First-principles data

DD-RSH-CAM run on Ga2AlN3 [Imm2] finished: calculated Eg (DD-RSH-CAM) = 4.33 eV; vs measured: Ga2AlN3 (alloy, P63mc): band gap 4.09 eV (film, photoluminescence peak)
DD-RSH-CAM run on orthorhombic CaHfO3 [Pnma] finished: calculated Eg (DD-RSH-CAM) = 7.61 eV
DD-RSH-CAM run on Rb2LiYF6 [Fm-3m] finished: calculated Eg (DD-RSH-CAM) = 13.40 eV
DD-RSH-CAM run on β-NaFeO2-type CdGeN2 finished: calculated Eg (DD-RSH-CAM) = 2.58 eV
DD-RSH-CAM run on orthorhombic TlF [Pbcm] finished: calculated Eg (DD-RSH-CAM) = 4.26 eV
DD-RSH-CAM run on tetragonal BaSnF4 finished: calculated Eg (DD-RSH-CAM) = 5.99 eV
DD-RSH-CAM run on monoclinic Ba(ClO3)2·H2O [C2/c] finished: calculated Eg (DD-RSH-CAM) = 9.91 eV
DD-RSH-CAM run on orthorhombic AgMgInSe3 [C2221] finished: calculated Eg (DD-RSH-CAM) = 2.27 eV
DD-RSH-CAM run on orthorhombic AgAlO2 finished: calculated Eg (DD-RSH-CAM) = 3.90 eV; vs measured: optical gap 2.95 eV (at an unstated temperature, on a powder)
DD-RSH-CAM run on ZnBeGe2N4 [I-4] finished: calculated Eg (DD-RSH-CAM) = 4.41 eV
DD-RSH-CAM run on monoclinic AgBiMo2O8 [C2/m] finished: calculated Eg (DD-RSH-CAM) = 3.62 eV
DD-RSH-CAM run on X2-Sc2SiO5 finished: calculated Eg (DD-RSH-CAM) = 8.38 eV
DD-RSH-CAM run on monoclinic BaSm2Mo4O16 [C2/c] (remark: 4f levels left out) finished: calculated Eg (DD-RSH-CAM) = 6.62 eV
DD-RSH-CAM run on monoclinic Ca3Si2P4 [P21/c] finished: calculated Eg (DD-RSH-CAM) = 1.64 eV
DD-RSH-CAM run on tetragonal BeCdSi2As4 [I-4] finished: calculated Eg (DD-RSH-CAM) = 1.79 eV
DD-RSH-CAM run on Ruddlesden–Popper Sr3Ti2O7 finished: calculated Eg (DD-RSH-CAM) = 4.64 eV; vs measured: band gap 3.2 eV (layered perovskite)
DD-RSH-CAM run on tetragonal Ba3Ga2O6 [I4/mmm] finished: calculated Eg (DD-RSH-CAM) = 3.74 eV
DD-RSH-CAM run on tetragonal AgCd2AlS4 [I-42m] finished: calculated Eg (DD-RSH-CAM) = 3.14 eV
DD-RSH-CAM run on rhombohedral Mg2P2Se6 [R-3] finished: calculated Eg (DD-RSH-CAM) = 3.29 eV
DD-RSH-CAM run on C2N2 [Pbca], against: Si finished: calculated Eg (DD-RSH-CAM) = 8.52 eV
DD-RSH-CAM run on zinc-blende GaSb [F-43m] finished: calculated Eg (DD-RSH-CAM) = 1.11 eV; vs measured: band gap 0.81 eV (zincblende, 4 K)
DD-RSH-CAM run on orthorhombic BeSiN2 [Pna21] finished: calculated Eg (DD-RSH-CAM) = 7.50 eV
DD-RSH-CAM run on monoclinic Ca(SCN)2 [C2/c] finished: calculated Eg (DD-RSH-CAM) = 6.04 eV
DD-RSH-CAM run on α-SrSiO3 finished: calculated Eg (DD-RSH-CAM) = 8.96 eV